[HSE06] LaAgOSe (P4/nmm), Ca substituting for Ag, 1 in 8: calculated largest gap near EF = 2.110 eV, calculated HOMO-LUMO gap = 0.000 eV
[HSE06] famatinite Cu3SbS4 (I-42m), Ti substituting for Sb, 1 in 4: substitutional energy = -2.85 eV
[HSE06] Mo₄S₂Se₅Te (Pm): hole effective mass (harmonic mean over directions) = 0.927 m0
[LDA] A15 InNb₃, Ir(In) defect, 1 of 8 replaced (remark: doubtful: it includes the strain energy of another functional's geometry): substitutional energy = -1.57 eV
[PBEsol] Ba₇OSb₄ (C2/m): min. optical phonon freq. at Γ (imag. as negative) = -114.5 cm-1
[r2SCAN] Hg₃S₂Se₄Zn₃ (P3m1), Ga(Zn) defect (site 2 of 3), 1 of 12 replaced: calculated HOMO-LUMO gap = 0.000 eV
[r²SCAN+rVV10] CaPb2O2Cl2 (C2/m), sheet, 1 layer: electron affinity (EA) = 2.82 eV
[HSE06] O₄Y₂Zn (C2/m), Hf(Y) defect (site 2 of 2), 1 of 8 replaced: lattice parameter a = 13.15 angstrom, length of lattice vector b = 3.576 angstrom, lattice constant c = 9.551 angstrom, average of the 7 shortest interatomic distances from the doping site = 2.195 angstrom, ΔV_atom/V_atom = -2.472 %
[HSE06] Y2RhGa3 (P63/mmc), (10-10) surface, 4.7 Å film: calculated electronic band gap = 0.00 eV
[PBEsol] MnMoNbTa(110) surface (P4mm), 6.6 Å thick: calculated electronic band gap = 0.00 eV
[r2SCAN] IrPTe (P21/c): calculated electronic band gap = 0.85 eV
[MACE-MPA-0 (machine-learned potential)] Au4Si (C2221), Ge substituting for Si, 1 in 6 (remark: doubtful): substitutional energy = 0.35 eV
[HSE12s] MgNiSi(010) surface (Pnma), 5.9 Å thick (remark: doubtful: it includes the strain energy of another functional's geometry): E_surf = 1.46 J/m^2
[r2SCAN] Ge₂N₄Zr (Cc), Sc(Zr) defect, 1 of 4 replaced: total spin magnetic moment of the cell = 1 Bohr magnetons, highest spin moment of any atom = 0.542 Bohr magnetons
[PBEsol+DMFT] AsCoV, (110) film, thickness: approx. 8 Å, indexing: ordered cell, substitution: Ir for outermost Co: maximum PM-phase persistent d-shell moment = 0.499 Bohr magnetons, largest instantaneous d-shell moment m_inst = 1.930 Bohr magnetons
[PET-OMat-S (machine-learned potential)] TaNb3Pt12 (Fmm2): transverse acoustic velocity vT in polycrystalline form = 2.292 km/s, ΘD (elastic) = 304.1 K
[EV93] Ag₄CaGe₂S₈Sr (P222): photon energy at which the absorption coefficient reaches 10 μm⁻¹ = 2.851 eV, optical reflectivity at a wavelength of 589 nm = 22.18 %, refractive index n (λ = 589 nm) = 2.780, extinction coefficient κ (λ = 589 nm) = 0.021, refractive index n (λ = 193 nm) = 2.225, extinction coefficient κ (λ = 193 nm) = 1.698
[HSEsol] BiSiTe₃ (P3̄1m): calculated smallest direct gap = 1.302 eV; vs lab value: BiSiTe3 (R-3): band gap = 0.25 eV (infrared absorption edge)
[r2SCAN] Ag₇Au₃ (C2/m): atomic volume = 17.3 Å³/atom
[r2SCAN] In₈Mg₃Sr₃ (Immm), Y(Sr) defect (17-fold site), 16.7% Y doping: average DOS within approximately ±0.4 eV of the Fermi level = 0.344 states/eV per atom
[HSE06] AlGa₂O₆Sc (C2/c), F(O) defect (next to 1 Al, 1 Ga and 2 Sc), 8.33% F doping: calculated largest gap near EF = 4.243 eV, calculated HOMO-LUMO gap = 0.000 eV
[r2SCAN] Cu₄Pd₅W (P4/mmm): average DOS within approximately ±0.2 eV of the Fermi level = 0.568 states/eV per atom
[rSCAN] Cu₂Ga₂S₂Se₃Zn (Cm): median energy of optical transitions = 5.095 eV
[PET-OMat-S+D3(BJ) (machine-learned potential)] Cs₂H₂Pd (Pnnm), V(H)× defect, 30 atoms per supercell, pure elements as reference: E_f = 1.40 eV